## ordered Mg₀.₇₅Hg₀.₂₅S (P4̄3m), -1.5% uniaxial strain along [001]
PBEsol results
strain energy: 0.425 meV/atom
uniaxial normal stress (compression negative): -0.379 GPa

## PdGaSn (F-43m)
r2SCAN+D3(BJ)-ATM results
mean density of states in a window of roughly ±0.2 eV centred on E_F: 0.320 states/eV per atom
mean magnitude of the group velocity on the Fermi surface: 10.94 10⁵ m/s

## Sc₃S₂ (R3̄m), -1.2% uniaxial strain along [0001]
LDA results
cell volume per atom: 18 Å³ per atom

## Cu₂O (Pn3̄m), +3% biaxial strain in the (110) plane
PBEsol+U results
cell volume per atom: 12 Å³ per atom
expt.: unstrained Cu2O (Pn-3m): volume 12.97 Å³/atom (diffraction)

## YInS2 (R-3m)
WC results
CBM effective mass: 1.20 m0

## CsAcF₄ (P4/mmm)
PBEsol results
c33: 79.29 GPa
c44: 18.23 GPa
Poisson's ratio (Hill): 0.303
polycrystalline longitudinal sound velocity: 3.757 km/s
polycrystalline transverse sound velocity: 1.998 km/s
Debye temperature from elastic wave velocities: 242.9 K

## YMnFeSi₂ (I4̄m2)
PBEsol results
net spin moment: 0.5 μ_B/atom

## CaNa₂S₂ (P3̄m1)
rev-vdW-DF2 results
direction-averaged hole mass m_h (harmonic mean): 1.399 m0
isotropic shear modulus μ (Hill approximation): 23.97 GPa
Hill-averaged Young's modulus: 60.05 GPa
c11: 72.87 GPa
c12: 28.71 GPa

## Ta₃Pd (Cmmm)
vdW-DF-cx results
cell volume per atom: 17 Å³ per atom

## Sn₂GePb₅ (Pm), +4.5% biaxial strain in the (001) plane, other dimensions held
HSE03 results
calculated band gap: 0.0 eV

## wurtzite MgTe, +3% shear strain between [11-20] and [0001]
HSE06 results
calculated min. direct gap: 3.238 eV
expt.: unstrained MgTe (β, wurtzite, P63mc): band gap 3.49 eV (direct)

## Ti₂Pt₂InBi (I4̄2d)
GW (G₀W₀@PBE) results
calculated band gap: 0.9 eV